DFT results

zinc-blende aluminium phosphide (F-43m), +3% biaxial strain in the (111) plane, other dimensions held by HSE06@PBE → theoretical band gap 2.24 eV; vs lab value: unstrained AlP (F-43m): band gap 2.5 eV (300 K)
double perovskite cesium silver indium bromide (Fm-3m), at 1.5 GPa by PBE0 → theoretical band gap 1.84 eV; vs lab value: Cs2AgInBr6 (Fm-3m) at ambient pressure: optical gap 2.36 eV (powder, diffuse reflectance)
LaBiAl₂O₆ (P-3m1) by r2SCAN meta-GGA → theoretical band gap 2.63 eV
Ag₆STeI₂ (C2), -2.25% uniaxial strain along [001], other dimensions held by PBE0@PBE → theoretical band gap 1.98 eV
ordered Sn₀.₂₅Si₀.₂₅Ge₀.₅ (R3m), -2% biaxial strain in the (0001) plane by DFT (PBEsol) → theoretical band gap 0.00 eV
OsRuAs₄ (P2/m), +1.5% uniaxial strain along [001] by GW (G₀W₀@PBE) → theoretical band gap 0.85 eV
Mo₃Fe₃Ga₂ (R-3m) by LAK → theoretical band gap 0.00 eV
GaAlN2 (P3m1), +1% uniaxial strain along [1-100] by HSE06@PBE → theoretical band gap 4.15 eV
Ag2Cu2TeO6 (C2/m) by r2SCAN meta-GGA → theoretical band gap 1.11 eV
Pb₂ZrNbO₆ (Fm-3m), +1.6% biaxial strain in the (001) plane by DFT (PBEsol) → theoretical band gap 0.00 eV
scheelite hafnium germanate, at 20 GPa by r2SCAN meta-GGA → theoretical band gap 5.37 eV
ordered Ba₀.₅Sr₀.₅MnO₃ (P-6m2), +2.4% uniaxial strain along [1-100] by r2SCAN meta-GGA (remark: not the ground state) → theoretical band gap 1.19 eV